DFT results

When ZrPt2Ga in P63/mmc is calculated with r2SCAN+SOC, the volume is 17.2 Å³/atom.

When SrCa$_{2}$Sb$_{2}$ in P$\bar{3}$m1, #164 is calculated with mBEEF, the volume is 37.4 Å³/atom.

When CaO ((111) plane strained biaxially by -2%) is calculated with MS0, the volume is 13.7 Å³/atom. As measured, unstrained CaO (Fm-3m) has a volume of 13.97 Å³/atom (293 K, diffraction).

When InGa$_{2}$Sb$_{3}$ in I$\bar{4}$m2, #119 is calculated with evGW@r2SCAN, the calculated smallest direct gap is 0.662 eV.